TiWO$_4$ in Pnc2, #30 by r2SCAN → density 7.562 g/cm3, mean nearest-neighbour distance 1.948 Å, lattice constant a 4.978 Å, lattice parameter b 4.624 Å, unit-cell parameter c 5.642 Å, mean interatomic distance between tungsten and its 6 nearest neighbouring atoms 1.979 Å
BiSbOS$_2$ in Cm, #8 by r2SCAN → density 5.853 g/cm3, mean nearest-neighbour distance 2.343 Å, lattice constant a 11.15 Å, lattice parameter b 4.101 Å, unit-cell parameter c 10.41 Å, conventional-cell β 101.6 °
TiNbTa8Mo2 in P-1 by r2SCAN → density 14.06 g/cm3, mean nearest-neighbour distance 2.764 Å, lattice constant a 5.424 Å, lattice parameter b 5.432 Å, unit-cell parameter c 7.319 Å, mean interatomic distance between niobium and its 8 nearest neighbouring atoms 2.842 Å
Ru$_2$RhCo$_2$Al$_5$ in Pm, #6 by r2SCAN → density 7.404 g/cm3, mean nearest-neighbour distance 2.499 Å, lattice constant a 6.506 Å, lattice parameter b 2.948 Å, unit-cell parameter c 6.524 Å, conventional-cell β 90.19 °
Zr12Mn2CuAu in Cmmm by r2SCAN → density 7.512 g/cm3, mean nearest-neighbour distance 2.866 Å, lattice constant a 6.607 Å, lattice parameter b 14.96 Å, unit-cell parameter c 6.551 Å, mean interatomic distance between gold and its 14 nearest neighbouring atoms 3.131 Å
Rb4Li4SeSTe2 in I4mm, #107 by PBEsol → density 3.649 g/cm3, mean nearest-neighbour distance 2.921 Å, lattice constant a 6.620 Å, unit-cell parameter c 15.28 Å, mean interatomic distance between selenium and its 4 nearest neighbouring atoms 2.749 Å, mean interatomic distance between sulfur and its 4 nearest neighbouring atoms 2.583 Å
Ta3NbCo8Ga4 in Pm-3m by PBEsol → density 11.34 g/cm3, mean nearest-neighbour distance 2.542 Å, lattice constant a 5.877 Å, mean interatomic distance between tantalum and its 8 nearest neighbouring atoms 2.543 Å, mean interatomic distance between niobium and its 8 nearest neighbouring atoms 2.550 Å
Fe$_3$Ru$_5$Co$_2$Ni$_4$ in Amm2, #38 by r2SCAN → density 10.07 g/cm3, mean nearest-neighbour distance 2.515 Å, lattice constant a 3.571 Å, lattice parameter b 3.686 Å, unit-cell parameter c 25.69 Å, mean interatomic distance between iron and its 8 nearest neighbouring atoms 2.567 Å
ordered Sn$_{0.5}$Si$_{0.3}$Ge$_{0.2}$ in Cm, #8 by r2SCAN → density 4.940 g/cm3, mean nearest-neighbour distance 2.530 Å, lattice constant a 22.22 Å, lattice parameter b 4.251 Å, unit-cell parameter c 6.081 Å, conventional-cell β 105.6 °
Hf$_6$Co$_4$SiGe$_5$ in Cm, #8 by r2SCAN → density 11.25 g/cm3, mean nearest-neighbour distance 2.469 Å, lattice constant a 9.869 Å, lattice parameter b 3.881 Å, unit-cell parameter c 13.09 Å, conventional-cell β 91.47 °
V$_3$CrAl$_5$ in Imm2, #44 by PBEsol → density 4.505 g/cm3, mean nearest-neighbour distance 2.622 Å, lattice constant a 3.588 Å, lattice parameter b 8.320 Å, unit-cell parameter c 8.390 Å, mean interatomic distance between vanadium and its 12 nearest neighbouring atoms 2.699 Å
ordered Ti$_5$Ta$_{0.5}$Nb$_{0.5}$ in C2/m, #12 by r2SCAN → density 5.967 g/cm3, mean nearest-neighbour distance 2.878 Å, lattice constant a 8.168 Å, lattice parameter b 8.188 Å, unit-cell parameter c 6.586 Å, conventional-cell β 108.0 °
CaCu3PdZn2 in Fmm2 by r2SCAN → density 7.334 g/cm3, mean nearest-neighbour distance 2.538 Å, lattice constant a 5.003 Å, lattice parameter b 9.278 Å, unit-cell parameter c 9.129 Å, mean interatomic distance between copper and its 11 nearest neighbouring atoms 2.732 Å
Cs3KTa3BiO12 in R-3m by r2SCAN → density 8.145 g/cm3, mean nearest-neighbour distance 2.202 Å, lattice constant a 11.67 Å, unit-cell parameter c 7.169 Å, mean interatomic distance between potassium and its 12 nearest neighbouring atoms 2.883 Å, mean interatomic distance between cesium and its 12 nearest neighbouring atoms 2.933 Å
Zr$_2$O$_2$TeS in Imma, #74 by HSE06+D3 → density 5.608 g/cm3, mean nearest-neighbour distance 2.396 Å, lattice constant a 4.971 Å, lattice parameter b 4.977 Å, unit-cell parameter c 17.91 Å, mean interatomic distance between tellurium and its 12 nearest neighbouring atoms 3.339 Å
ordered Cd$_{0.75}$Hg$_{0.25}$Te in Amm2, #38 by PBEsol → density 6.004 g/cm3, mean nearest-neighbour distance 2.792 Å, lattice constant a 4.615 Å, lattice parameter b 11.19 Å, unit-cell parameter c 11.23 Å, mean interatomic distance between cadmium and its 4 nearest neighbouring atoms 2.820 Å
GaNbO4 in P2/c by r2SCAN → density 5.894 g/cm3, mean nearest-neighbour distance 1.920 Å, lattice constant a 4.617 Å, lattice parameter b 5.581 Å, unit-cell parameter c 4.957 Å, conventional-cell β 90.86 °
PdPt$_3$S$_8$ in C2/m, #12 by r2SCAN → density 7.290 g/cm3, mean nearest-neighbour distance 2.390 Å, lattice constant a 10.57 Å, lattice parameter b 7.354 Å, unit-cell parameter c 7.668 Å, conventional-cell β 133.6 °
Ta6NbWC4N4 in Fmm2 by r2SCAN → density 13.85 g/cm3, mean nearest-neighbour distance 2.219 Å, lattice constant a 5.743 Å, lattice parameter b 5.952 Å, unit-cell parameter c 20.58 Å, mean interatomic distance between niobium and its 6 nearest neighbouring atoms 2.242 Å
Ag$_8$Ga$_3$ in C2/m, #12 by r2SCAN → density 9.565 g/cm3, mean nearest-neighbour distance 2.824 Å, lattice constant a 9.210 Å, lattice parameter b 3.972 Å, unit-cell parameter c 10.61 Å, conventional-cell β 106.4 °
PdCoNiSn$_4$ in P1, #1 by r2SCAN → density 8.911 g/cm3, mean nearest-neighbour distance 2.645 Å, mean interatomic distance between nickel and its 10 nearest neighbouring atoms 2.683 Å, mean interatomic distance between cobalt and its 10 nearest neighbouring atoms 2.680 Å
CsHg2TlTeSe3 in P1 by r2SCAN → density 6.148 g/cm3, mean nearest-neighbour distance 2.687 Å, lattice constant a 7.097 Å, lattice parameter b 7.336 Å, unit-cell parameter c 7.380 Å, mean interatomic distance between tellurium and its 2 nearest neighbouring atoms 2.755 Å
MgZn$_2$SnSe$_4$ in I$\bar{4}$2m, #121 by PBEsol → density 4.599 g/cm3, mean nearest-neighbour distance 2.537 Å, lattice constant a 5.906 Å, unit-cell parameter c 12.21 Å, mean interatomic distance between zinc and its 4 nearest neighbouring atoms 2.477 Å, mean interatomic distance between magnesium and its 4 nearest neighbouring atoms 2.575 Å
Rh$_3$Ru$_5$ in P2/m, #10 by r2SCAN → density 12.39 g/cm3, mean nearest-neighbour distance 2.669 Å, lattice constant a 4.654 Å, lattice parameter b 2.676 Å, unit-cell parameter c 8.899 Å, conventional-cell β 100.1 °
ZnCdHg$_2$S$_3$Se in Pm, #6 by PBEsol → density 6.429 g/cm3, mean nearest-neighbour distance 2.448 Å, lattice constant a 5.824 Å, lattice parameter b 4.072 Å, unit-cell parameter c 8.213 Å, conventional-cell β 90.05 °
InGa$_6$PN$_3$Sb$_3$ in Cm, #8 by r2SCAN → density 6.044 g/cm3, mean nearest-neighbour distance 2.173 Å, lattice constant a 13.50 Å, lattice parameter b 3.517 Å, unit-cell parameter c 11.28 Å, conventional-cell β 94.81 °
Al$_4$InGaP$_4$As$_2$ in Cm, #8 by HSE06 → density 3.556 g/cm3, mean nearest-neighbour distance 2.391 Å, lattice constant a 20.60 Å, lattice parameter b 3.964 Å, unit-cell parameter c 6.867 Å, conventional-cell β 109.4 °
GaAlBAs3 in Pm by HSE06 → density 4.725 g/cm3, mean nearest-neighbour distance 2.234 Å, lattice constant a 6.660 Å, lattice parameter b 3.775 Å, unit-cell parameter c 9.289 Å, conventional-cell β 90.35 °
Nb$_2$Sn$_2$Te$_5$SSe$_2$ in Cm, #8 by r²SCAN+D3(BJ) → density 6.091 g/cm3, mean nearest-neighbour distance 2.670 Å, lattice constant a 13.06 Å, lattice parameter b 7.394 Å, unit-cell parameter c 9.600 Å, conventional-cell β 132.6 °
Rh$_5$Ge$_3$ in Pbam, #55 by r2SCAN → density 10.72 g/cm3, mean nearest-neighbour distance 2.430 Å, lattice constant a 5.480 Å, lattice parameter b 10.49 Å, unit-cell parameter c 3.947 Å, mean interatomic distance between germanium and its 6 nearest neighbouring atoms 2.488 Å; vs experiment: density = 10.7 g/cm³, a = 5.42, b = 10.32, c = 3.96 Å (cell quoted from ICSD 42776, on the paper's own axes)
NbMoWSe$_6$ in Cm, #8 by r²SCAN+D3(BJ) → density 7.499 g/cm3, mean nearest-neighbour distance 2.534 Å, lattice constant a 12.89 Å, lattice parameter b 3.363 Å, unit-cell parameter c 10.07 Å, conventional-cell β 120.8 °
Cs$_3$K$_2$RbS$_6$ in Imm2, #44 by r2SCAN → density 2.652 g/cm3, mean nearest-neighbour distance 2.728 Å, lattice constant a 7.245 Å, lattice parameter b 14.98 Å, unit-cell parameter c 8.708 Å, mean interatomic distance between rubidium and its 6 nearest neighbouring atoms 3.442 Å